First-principles data

r2SCAN+D3(BJ)-ATM run on Rb3ScAl2Sb3H3 in R3 finished: total (electronic + ionic) dielectric constant = 9
DFT (r2SCAN) run on Cr3Ge in Pm-3n, -3% biaxial strain in the (001) plane finished: lowest q = 0 optical phonon frequency ν_opt (minus sign if imaginary) = 157.1 cm^-1
DFT (r2SCAN) run on ordered Cd0.2Zn0.8Se0.8Te0.2 in R3m, at 1 GPa finished: relative change in volume ΔV/V0 = -1.671 %
DFT-LDA run on Li3AgI4 in I-42m finished: volume per atom = 31 Å³ per atom
DFT (PBEsol) run on BaAl2Te4 in I422 finished: volume per atom = 34 Å³ per atom [experiment: BaAl2Te4 (P4/nbm): volume = 34.77 Å³/atom (diffraction)]
DFT-LDA run on MgHfF6 in R-3 (remark: without LO-TO splitting) finished: ω_max(Γ) = 708 cm^-1
LDA+SOC run on cubic perovskite SrFeO3 in Pm-3m, +3% biaxial strain in the (110) plane finished: average DOS within approximately ±0.2 eV of the Fermi level = 0.251 states/eV per atom, highest spin moment of any atom = 2.755 Bohr magnetons, maximum absolute m_orb over all atomic sites = 0.021 Bohr magnetons [experiment: unstrained SrFeO3 (cubic perovskite, Pm-3m): ordered moment = 2.7 μB (for Fe, 77 K, stoichiometric, helical order)]
DFT (PBEsol) run on ordered Cs0.5Rb0.5NaZrO3 in Amm2 finished: modulus of rigidity (Hill average) = 18.06 GPa, polycrystalline Young's modulus (Hill) = 48.91 GPa, highest Γ-point phonon frequency of the simulation cell = 707.1 cm^-1, VRH Poisson's ratio = 0.354, polycrystalline longitudinal sound velocity = 4.258 km/s, transverse elastic wave velocity in the polycrystal = 2.023 km/s
DFT-LDA run on Zn2In in Cmcm finished: lowest q = 0 optical phonon frequency ν_opt (minus sign if imaginary) = 43.48 cm^-1
PET-OMat-S (machine-learned potential) run on WMoSi2C4 in P3m1, +1% uniaxial strain along [0001] (remark: without LO-TO splitting) finished: ω_max(Γ) = 782 cm^-1
r2SCAN+D3(BJ) run on ordered AgAuBr1.5Cl2.5 in P1 finished: hole effective mass mh* harmonically averaged over directions = 1.337 m₀, highest Γ-point phonon frequency of the simulation cell = 339.5 cm^-1, formation energy referenced to the C2/c phases of AgAuCl4 and AgAuBr4 = 0.430 meV atom⁻¹
WC run on RbLi2Bi in R-3m (remark: without LO-TO splitting) finished: ω_max(Γ) = 377 cm^-1
optB88-vdW run on InCuSb2 in Cmmm finished: average DOS within approximately ±0.2 eV of the Fermi level = 0.458 states/eV per atom
PET-OMat-S (machine-learned potential) run on kotulskite (PdTe), -1.2% uniaxial strain along [1-100] finished: lowest q = 0 optical phonon frequency ν_opt (minus sign if imaginary) = 68.72 cm^-1
BEEF-vdW run on LuScHf2Ge8 in Cm finished: volume per atom = 19 Å³ per atom
rev-vdW-DF2 run on In2Al2P3N in Pmm2 (remark: doubtful: it includes the strain energy of another functional's geometry) finished: formation energy from the elements = -0.4 eV atom⁻¹
hybrid DFT (HSE06) run on GaGeSb2 in R-3m (remark: without LO-TO splitting) finished: ω_max(Γ) = 140 cm^-1
mBJ run on CsIO3 in R3m, on the lattice of RbIO3 finished: computed Eg (direct) = 3.772 eV [experiment: unstrained CsIO3 (R3m): band gap = 4.2 eV (powder)]
DFT (r2SCAN) run on Ti4NbCo in P4/mmm finished: computed VBM–CBM gap = 0.0 eV
PET-OMAD-S (machine-learned potential) run on InAl2NAs2 in P3m1 (remark: without LO-TO splitting) finished: ω_max(Γ) = 674 cm^-1
DFT (PBEsol) run on Hg5S4Te in R3m finished: incompressibility = 54 GPa
DFT (PBEsol) run on ZnS in I4/m finished: computed VBM–CBM gap = 2.1 eV [experiment: ZnS (phase not stated): band gap = 3.7 eV (0 K)]
rSCAN run on ordered Cs0.25Rb0.25Li0.5Br0.5Cl0.5 in Amm2 finished: me* = 0.43 m₀
DFT (PBEsol) run on TiTaWRu in P4mm finished: average DOS within approximately ±0.2 eV of the Fermi level = 0.609 states/eV per atom, Fermi-surface average of vF = 4.531 10⁵ m/s, modulus of rigidity (Hill average) = 98.88 GPa, polycrystalline Young's modulus (Hill) = 261.2 GPa, elastic stiffness constant C11 = 380.3 GPa, elastic stiffness constant C12 = 192.7 GPa
DFT (r2SCAN) run on rhombohedral LaAlO3 in R-3c, +1.6% uniaxial strain along [0001] finished: E(ε) − E(0) = 3.319 meV atom⁻¹, axial stress under uniaxial loading (tensile positive) = 6.041 GPa
SevenNet-0 (machine-learned potential) run on LaNiAuGa in R3m finished: modulus of rigidity (Hill average) = 26.35 GPa, polycrystalline Young's modulus (Hill) = 72.38 GPa, elastic stiffness constant C11 = 141.3 GPa, elastic stiffness constant C12 = 87.00 GPa, elastic stiffness constant C13 = 75.79 GPa, elastic stiffness constant C33 = 110.9 GPa
DD-r2SCANH run on cinnabar (HgS) in P3_221, +0.75% uniaxial strain along [0001] finished: computed VBM–CBM gap = 2.4 eV [experiment: unstrained HgS (P3121): band gap = 2.0 eV (red form)]
DFT (PBEsol) run on SiGe13 in I-4m2 finished: lowest q = 0 optical phonon frequency ν_opt (minus sign if imaginary) = 49.16 cm^-1, isotropic average of the lattice thermal conductivity tensor at room temperature = 31.76 W m-1 K-1, lattice thermal conductivity κ⊥ (normal to c) at room temperature = 36.43 W m-1 K-1, isotropic average of the lattice thermal conductivity tensor at room temperature in the absence of isotopic disorder = 34.90 W m-1 K-1
DFT (PBEsol) run on ordered Ga0.2Al0.8Sb in I-4m2 finished: computed Eg (direct) = 0.805 eV [experiment: Ga0.2Al0.8Sb (alloy, F-43m): band gap = 1.49 eV (300 K, cast ingot, p-type 8.6e17 to 2.8e18 cm-3, optical)]
r2SCAN+rVV10 run on RuAl2 in Fddd finished: computed Eg (direct) = 1.343 eV
DFT (PBEsol) run on CeZrPd2Sb2 in P-3m1 (remark: not the ground state) finished: elastic stiffness constant C13 = 69.62 GPa, elastic stiffness constant C33 = 112.0 GPa, elastic stiffness constant C44 = 41.10 GPa, highest spin moment of any atom = 0.559 Bohr magnetons, VRH Poisson's ratio = 0.320, polycrystalline longitudinal sound velocity = 4.176 km/s
DFT (PBEsol) run on Ga2AlPAs2 in P3m1 finished: computed Eg (direct) = 1.023 eV